{"compound": "CuF", "space_group": "I4/mmm, tetragonal", "method": "rVV10", "remark": "without LO-TO splitting", "highest optical phonon frequency at Γ [cm⁻¹]": 225}
{"compound": "PdSe2", "space_group": "P21/c, monoclinic", "system": "under biaxial strain of +2% in the (001) plane", "method": "optB88-vdW", "remark": "without LO-TO splitting", "highest optical phonon frequency at Γ [cm⁻¹]": 232, "expt.": "unstrained PdSe2 (orthorhombic puckered pentagonal layered, Pbca): highest zone-centre phonon 271.5 cm⁻¹ (300 K, Raman)"}
{"compound": "ScSbS2", "space_group": "P1, triclinic", "method": "DFT-r2SCAN", "remark": "without LO-TO splitting", "highest optical phonon frequency at Γ [cm⁻¹]": 346}
{"compound": "SrCaBi4O8", "space_group": "Cm", "system": "+2.4% biaxial strain in the (100) plane, other dimensions held", "method": "rVV10", "remark": "without LO-TO splitting", "highest optical phonon frequency at Γ [cm⁻¹]": 630}
{"compound": "C6N4", "space_group": "P21/c, monoclinic", "system": "under 0.5 GPa pressure", "method": "HSE06+D3(BJ)", "remark": "without LO-TO splitting", "highest optical phonon frequency at Γ [cm⁻¹]": 2393}
{"compound": "W2Ni", "space_group": "Cmmm", "system": "on the lattice of W2Mo", "method": "MACE-MPA-0 (machine-learned potential)", "remark": "without LO-TO splitting", "highest optical phonon frequency at Γ [cm⁻¹]": 178}
{"compound": "Nb4Mo3Ir", "space_group": "Pmmm", "method": "DFT-PBEsol", "remark": "without LO-TO splitting", "highest optical phonon frequency at Γ [cm⁻¹]": 258}
{"compound": "Ti2NbSn", "space_group": "Ama2, orthorhombic", "method": "MACE-MPA-0 (machine-learned potential)", "remark": "without LO-TO splitting", "highest optical phonon frequency at Γ [cm⁻¹]": 271}
{"compound": "FePd", "space_group": "I41/amd, tetragonal", "method": "DFT-r2SCAN", "remark": "without LO-TO splitting", "highest optical phonon frequency at Γ [cm⁻¹]": 218}
{"compound": "BaIn2Ga2", "space_group": "I4/mmm", "method": "DFT-PBEsol", "remark": "without LO-TO splitting", "highest optical phonon frequency at Γ [cm⁻¹]": 214}
{"compound": "KSr2O6I", "space_group": "R-3, rhombohedral", "system": "(11-20) in-plane biaxial strain of +1.5%, no out-of-plane cell relaxation", "method": "DFT-r2SCAN", "remark": "without LO-TO splitting", "highest optical phonon frequency at Γ [cm⁻¹]": 701}
{"compound": "Al5Bi2AsSb2", "space_group": "R3m, rhombohedral", "method": "DFT-PBEsol", "remark": "without LO-TO splitting", "highest optical phonon frequency at Γ [cm⁻¹]": 340}
{"compound": "Sc2SbBi", "space_group": "P63/mmc, hexagonal", "method": "SevenNet-l3i5 (machine-learned potential)", "remark": "without LO-TO splitting", "highest optical phonon frequency at Γ [cm⁻¹]": 199}
{"compound": "TaNb3V4Al4", "space_group": "Pmm2, orthorhombic", "system": "under biaxial strain of -0.5% in the (001) plane", "method": "DFT-r2SCAN", "remark": "without LO-TO splitting", "highest optical phonon frequency at Γ [cm⁻¹]": 525}
{"compound": "WMoPt2", "space_group": "Pmm2", "method": "MACE-MPA-0 (machine-learned potential)", "remark": "without LO-TO splitting", "highest optical phonon frequency at Γ [cm⁻¹]": 179}
{"compound": "PbSe2", "space_group": "Pa-3, cubic", "method": "DFT-PBEsol", "remark": "without LO-TO splitting", "highest optical phonon frequency at Γ [cm⁻¹]": 264}
{"compound": "Ti3Ir2Pt", "space_group": "P4/mmm", "system": "+2.4% biaxial strain in the (001) plane, other dimensions held", "method": "DFT-r2SCAN", "remark": "without LO-TO splitting", "highest optical phonon frequency at Γ [cm⁻¹]": 288}
{"compound": "Sc2InAlN4", "space_group": "C2/m, monoclinic", "method": "DFT-PBEsol", "remark": "without LO-TO splitting", "highest optical phonon frequency at Γ [cm⁻¹]": 650}
{"compound": "SnZn4S5", "space_group": "Imm2, orthorhombic", "system": "at the lattice parameters of SnZn4Se5", "method": "DFT-r2SCAN", "remark": "doubtful: the cells may differ in a second way, such as a distortion that only some of them made, so their differences needn't come from the stated change; without LO-TO splitting", "highest optical phonon frequency at Γ [cm⁻¹]": 288}
{"compound": "InGa4As5", "space_group": "Imm2, orthorhombic", "method": "DFT-PBEsol", "remark": "without LO-TO splitting", "highest optical phonon frequency at Γ [cm⁻¹]": 261}
{"compound": "Sc2PdGa3", "space_group": "P3m1, trigonal", "method": "DFT-PBEsol", "remark": "without LO-TO splitting", "highest optical phonon frequency at Γ [cm⁻¹]": 242}
{"compound": "elpasolite Cs2LiYBr6", "method": "DFT-PBEsol", "remark": "without LO-TO splitting", "highest optical phonon frequency at Γ [cm⁻¹]": 228}
{"compound": "InP", "space_group": "P4/nmm", "method": "rVV10", "remark": "without LO-TO splitting", "highest optical phonon frequency at Γ [cm⁻¹]": 238, "expt.": "InP (F-43m): highest zone-centre phonon 304 cm⁻¹ (at room temperature, by Raman scattering, on a single crystal)"}
{"compound": "CaSnTeO6", "space_group": "P312, trigonal", "method": "DFT-r2SCAN", "remark": "without LO-TO splitting", "highest optical phonon frequency at Γ [cm⁻¹]": 687}